Calculated properties

* Ca2AuGe in Amm2: PET-OMat-S (machine-learned potential) mean atomic volume 25.1 Å3/atom
* MoSb in Pm-3m, #221: MACE-MPA-0 (machine-learned potential) mean atomic volume 18.1 Å3/atom
* AgIn in P4mm, #99, relaxed from Cmm2: PBE mean atomic volume 21.7 Å3/atom
* NiAs-type TiTe: PBEsol mean atomic volume 20.4 Å3/atom [expt.: volume 20.34 Å³/atom (diffraction)]
* ordered Ta0.5Nb0.5Re in C2/m, #12: PBEsol mean atomic volume 15.9 Å3/atom
* MgIn2Se4 in Fd-3m, #227: PBE mean atomic volume 26.7 Å3/atom
* ordered Cd0.5Hg0.5S0.5Se0.5 in P3m1, #156: RPBE mean atomic volume 30.1 Å3/atom
* ScAuGe in P63mc: r²SCAN mean atomic volume 18.7 Å3/atom [expt.: volume 18.34 Å³/atom (diffraction)]